DFT results

crystal  space group  system  method  remark  work function [eV]  experimental value
rhombohedral zirconium titanium nitride (ZrTi₃N₄)  R3̄m, no. 166  (112̄0) slab, 7.7-Å-thick slab  DFT (PBE)  -  2.89  -
orthorhombic nickel silicide (NiSi)  Pmmn, no. 59  (100) slab, 4.4-Å-thick slab  DFT (PBEsol)  -  4.70  NiSi (Pnma): work function 4.82 eV
orthorhombic platinum palladium silicide (PtPdSi₂)  Pmc2₁, no. 26  (010) slab, 18.2-Å-thick slab  vdW-DF-cx  -  4.78  -
lautite (CuAsS)  -  (010) slab, 7.5-Å-thick slab  rSCAN  -  5.25  -
orthorhombic tantalum tungsten oxide (TaWO₄)  Cmmm, no. 65  (100) slab, 7.0-Å-thick slab  DFT (PBE)  -  4.77  -
L21 Ni₂MnSn(110)  -  4.2-Å-thick slab  DFT (PBE)  -  4.13  -
monoclinic Ni-Cu compound NiCu₆(100)  C2/m, no. 12  12.4-Å-thick slab  DFT-LDA  -  5.00  -
Hf2TiC3  I4/mmm  (110) surface, 9.1 Å film  rev-vdW-DF2  -  4.31  -
Zr3TiN2  Amm2  (010) surface, 3.8 Å film  r2SCAN meta-GGA  -  3.50  -
nickeline (NiAs)  P63/mmc  (10-10) surface, 6.3 Å film  DFT-LDA  -  5.20  -
marcasite FeTe₂(001)  -  3.8-Å-thick slab  DFT (PBEsol)  doubtful  4.61  -
tetragonal Nb-Mo compound Nb₂Mo₃(110)  I4/mmm, no. 139  4.5-Å-thick slab  rev-vdW-DF2  -  4.55  -
TiNbN2  P3m1  (11-20) surface, 6.4 Å film  DFT (PBE)  -  3.43  -
fcc Al(001)  -  6.1-Å-thick slab  DFT (PBE)  -  4.34  work function 4.41 eV (fcc, (001) face)
cubic Cd(111)  Fm3̄m, no. 225  12.6-Å-thick slab  DFT (PBE)  -  3.99  Cd (hcp (A3), P63/mmc): work function 3.92 eV (thermionic)
Y₂C electride(112̄0)  -  10.7-Å-thick slab  r2SCAN+rVV10  -  2.86  Y2C (R-3m): work function 2.9 eV (polycrystal, photoelectron spectroscopy)
zinc bismuth selenide (ZnBi₂Se₄)  -  As_Se (next to 3 Zn) in a sheet, 25% As doping  r2SCAN meta-GGA  doubtful  5.67  -
clinocervantite (SbO₂)  -  (001) slab, 9.1-Å-thick slab  DFT (PBEsol)  -  6.35  -
orthorhombic W-Pt-Ni compound WPtNi(100)  Imm2, no. 44  6.8-Å-thick slab  DFT (PBEsol)  -  4.91  -
B20 PtAl(001)  -  4.9-Å-thick slab  DFT (PBE)  -  4.70  -
Ta3CN2  Amm2  (010) surface, 13.7 Å film  DFT (PBEsol)  -  4.45  -
orthorhombic vanadium tungsten nitride (VW₂N₃)  Amm2, no. 38  (010) slab, 8.5-Å-thick slab  DFT (PBE)  -  4.41  -
rock-salt MnO  Fm-3m  (001) surface, 8.7 Å film  vdW-DF-C09  not the ground state  3.10  -
rock-salt ZrN  Fm-3m  (001) surface, 4.6 Å film  DFT (PBEsol)  -  2.68  ZrN (Fm-3m): work function 3.9 eV